Calculated properties

Y8Si in P-3m1 was studied in DFT-r2SCAN, where its calculated band gap equals 0.00 eV. hexagonal MoTe in P63/m, No. 176 was studied in r²SCAN+rVV10, where its calculated band gap equals 0.00 eV. Within DFT-HSE06, triclinic Mn2Si3O8 in P-1, No. 2 is found to have a calculated band gap of 4.83 eV. Within DFT-r2SCAN, triclinic MnInGaAlO6 in P1, No. 1 is found to have a calculated band gap of 1.16 eV. Within HSE06 with spin-orbit coupling, orthorhombic ordered BaTa2Se1.5S2.5 in Pmc21, No. 26 is found to have a calculated band gap of 0.93 eV. Within DFT-r2SCAN, LiZn2ScS4 in R-3m is found to have a calculated band gap of 1.94 eV. Within DFT-HSE06, orthorhombic ordered Zr0.5Ti0.5O2 in Cmcm, No. 63 is found to have a calculated band gap of 4.92 eV. In the lab, Zr0.5Ti0.5O2 (alloy, Pbcn) shows a band gap of 3.65 eV (diffuse reflectance at room temperature). Within DFT-HSE06, cubic In3MoO6 in Ia-3, No. 206 is found to have a calculated band gap of 1.16 eV. Within DFT-HSE06, AgCuCdSiSe4 in I-4 is found to have a calculated band gap of 1.38 eV. Within DFT-r2SCAN, hexagonal CaVO3F in P-62c, No. 190 is found to have a calculated band gap of 3.47 eV. tetragonal KAlSi in P4/nmm, No. 129 was studied in DFT-HSE06, where its calculated band gap equals 0.00 eV. orthorhombic lead-tin yellow type I in Pbam, No. 55 was studied in DFT-HSE06, where its calculated band gap equals 3.17 eV.